Computed values

- InGa2N3 (space group C222): DFT (r2SCAN) (remark: without LO-TO splitting) top optical phonon 665 cm-1
- CuAuBrI (space group Pmm2): vdW-DF-cx (remark: without LO-TO splitting) top optical phonon 150 cm-1
- AlSb (space group Pmmn), +1.6% biaxial strain parallel to (100), zero out-of-plane strain: WC density of states within about 0.2 eV of the Fermi level 0.520 states/eV per atom, mean Fermi velocity 7.148 10⁵ m/s
- Al7Te10 (space group R32), (10-10)-plane biaxial strain: -0.5%: DFT (PBEsol) lattice constant c 17.80 Å, density 4.572 g/cm³, mean distance to the nearest neighbour 2.606 Å, shortest distance from Al to its first shell of neighbours 2.562 Å, longest distance from Al to its first shell of neighbours 2.677 Å, strain normal to the (10-10) plane 0.291 %; vs experimental value: unstrained Al7Te10 (R32): a = 14.395, c = 17.932 Å (crystal structure determination)
- Sc2YN3 (space group P-3m1): DFT (r2SCAN) volume 13 Å³/atom
- CrFeAs (space group P-62m): DFT (PBE) (remark: not the ground state) net moment 0.7 μB/atom
- ScMg2TaO6 (space group Pmm2): DFT (PBEsol) volume 15 Å³/atom
- Fe4Co3Ni (space group P4/mmm): DFT (PBE) energy of formation 0.0 eV/atom